Simulation summary

In experiments on unstrained SrAuSb (P63/mmc), the volume is 27.40 Å³/atom (diffraction). Within DFT-HSE06, SrAuSb [P-6m2] (+0.8% uniaxial strain along [11-20]) is found to have a volume of 28.5 Å³ per atom.
Pb2GeSe2Te [P3m1, no. 156] (in the Pb2SnSe2Te lattice) was studied in evGW0@r2SCAN, where its computed band gap equals 1.10 eV.
Within DFT-HSE06, Mg2SeTe [P4/mmm] is found to have an electron effective mass of 0.24 electron masses.
Within PBEsol+D3, In4Ba3O9 [R32, no. 155] is found to have a hole mass (harmonic mean over directions) of 1.516 m_e.
CuNiTe [P4/nmm, no. 129] was studied in DFT-PBEsol, where its volume equals 15.5 Å³ per atom.
In the lab, ZrGeO4 (I41/a) shows a volume of 10.41 Å³/atom (diffraction). zirconium orthogermanate (ZrGeO4) [I41/amd, no. 141] was studied in PET-OMAD-S (machine-learned potential), where its volume equals 11.7 Å³ per atom.
Within DFT-PBEsol, GaYCO [R-3m, no. 166] is found to have a volume of 13.4 Å³ per atom.
Within r2SCAN+D3(BJ), AlSr2O3H [I4mm, no. 107] (remark: doubtful: it includes the strain energy of another functional's geometry) is found to have a formation energy of -2.72 eV per atom.
Within SevenNet-0 (machine-learned potential), HfSc3Ta4Ga4 [I4mm] (-3% uniaxial strain along [100]) (remark: without LO-TO splitting) is found to have a highest zone-center phonon of 216 cm⁻¹.
KInS2 [I-4m2] was studied in DFT-PBEsol, where its bulk modulus equals 34 GPa.
Within r2SCAN+SOC, Al2Pt2LaSc [P-3m1, no. 164] (12 GPa) is found to have a density of states within about 0.2 eV of the Fermi level of 0.504 states/eV per atom.
Within DFT (LDA), SrHfF6 [Fm-3m] (on the lattice of CaHfF6) is found to have a mean electronic relative permittivity of 1.969, a long-wavelength refractive index (mean over directions) of 1.403 and a birefringence (extraordinary less ordinary index) of 0.000.
Within MS1, BiSb3O8 [C2, no. 5] ((001) plane strained biaxially by +3%) is found to have a volume of 13.7 Å³ per atom.
Within DFT-r2SCAN, TaNb2P5 [Cmc21] is found to have a formation energy of -0.40 eV per atom.
PtPd3Fe4 [C222, no. 21] was studied in DFT-PBEsol, where its formation energy equals -0.03 eV per atom.
Within evGW0@r2SCAN, LiKO [Cmce, no. 64] (shear strain of +2.25% between the [100] and [010] directions) is found to have a computed smallest direct gap of 5.075 eV.
Within DFT-PBEsol, Cd4Sr2Ba2Si3Ge [I4mm, no. 107] is found to have a lowest optical phonon at the zone centre (negative if imaginary) of 65.73 cm⁻¹.
Al2GeSe [I-42d, no. 122] was studied in DFT-PBEsol, where its elastic constant C13 equals 45.32 GPa, its elastic constant C33 equals 91.63 GPa, its elastic constant C44 equals 39.44 GPa, its Poisson's ratio (Hill average) equals 0.281, its longitudinal speed of sound in a polycrystal equals 5.296 km/s and its transverse speed of sound in a polycrystal equals 2.921 km/s.
Experimentally, unstrained BeO (wurtzite, P63mc) has an electronic permittivity of 3 and a refractive index of 1.73 (at 589 nm, 293 K). wurtzite BeO [P63mc] (+2% biaxial strain in the (10-10) plane) was studied in DFT-r2SCAN, where its lowest optical phonon at the zone centre (negative if imaginary) equals 331.8 cm⁻¹, its mean electronic relative permittivity equals 2.957 and its long-wavelength refractive index (mean over directions) equals 1.720.
Within PET-OMAD-S (machine-learned potential), GeSi7 [P3m1, no. 156] ((10-10) plane strained biaxially by -1%) is found to have an energy relative to the unstrained cell of 2.212 meV/atom and a mean in-plane stress, positive in tension of -1.773 GPa.
Within DFT-r2SCAN, tetragonal scheelite bismuth orthovanadate is found to have a computed band gap of 2.42 eV.
Mn3MgSe2Te2 [P3m1, no. 156] (8 GPa) was studied in DFT (LDA), where its magnetic moment equals 0.68 μB per atom.
Within SevenNet-0 (machine-learned potential), Ta4FeCo [I422] is found to have a bulk modulus of 228 GPa.
Pt2TaSSe5 [P3m1, no. 156] ((0001) plane strained biaxially by +0.8%) was studied in r2SCAN+D3(BJ), where its lowest optical phonon at the zone centre (negative if imaginary) equals 20.54 cm⁻¹.
Co2Sr3O6 [I4/mmm, no. 139] was studied in DFT-PBEsol, where its lowest optical phonon at the zone centre (negative if imaginary) equals 93.40 cm⁻¹.
Within DFT-PBEsol, Mg3Zr2Ru [P4/mmm] is found to have a density of states within about 0.2 eV of the Fermi level of 0.934 states/eV per atom, a Drude plasma energy (mean over directions) of 4.071 eV, a Drude plasma energy (in the basal plane) of 4.701 eV, a Drude plasma energy (along c) of 2.350 eV, a resistivity times mean free path, ρλ (mean over directions) of 11.91 10⁻¹⁶ Ω m² and a resistivity times mean free path, ρλ (in the basal plane) of 9.010 10⁻¹⁶ Ω m².
Sn5PbSe6 [C2/m, no. 12] was studied in MACE-MPA-0 (machine-learned potential), where its lowest optical phonon at the zone centre (negative if imaginary) equals 20.16 cm⁻¹.
Ga2Fe2YC [P4/mmm, no. 123] was studied in DFT-r2SCAN (remark: without LO-TO splitting), where its highest zone-center phonon equals 530 cm⁻¹.
Within DFT-PBEsol, CuTaMg2 [I4/mmm, no. 139] is found to have a lowest optical phonon at the zone centre (negative if imaginary) of 86.87 cm⁻¹, a resistivity from phonons at 300 K (in the basal plane) of 30.19 μΩ cm, a resistivity from phonons at 300 K (along c) of 33.17 μΩ cm, an electron-phonon coupling constant λ of 0.363 and an electrons' mean free path at 300 K of 4.873 nm.
Zn3Hg2Cd3S8 [P3m1, no. 156] ((0001) plane strained biaxially by -1%) was studied in r2SCAN0, where its computed band gap equals 2.50 eV.
Within DFT-r2SCAN, Cd4SnSe5 [I4/mmm] (+2% uniaxial strain along [110], other dimensions held) is found to have a lowest optical phonon at the zone centre (negative if imaginary) of 28.61 cm⁻¹.
CdSc2 [P63/mmc, no. 194] was studied in SevenNet-l3i5 (machine-learned potential), where its elastic constant C44 equals 12.84 GPa, its Poisson's ratio (Hill average) equals 0.369, its longitudinal speed of sound in a polycrystal equals 3.982 km/s, its transverse speed of sound in a polycrystal equals 1.812 km/s and its elastic Debye temperature equals 212.8 K.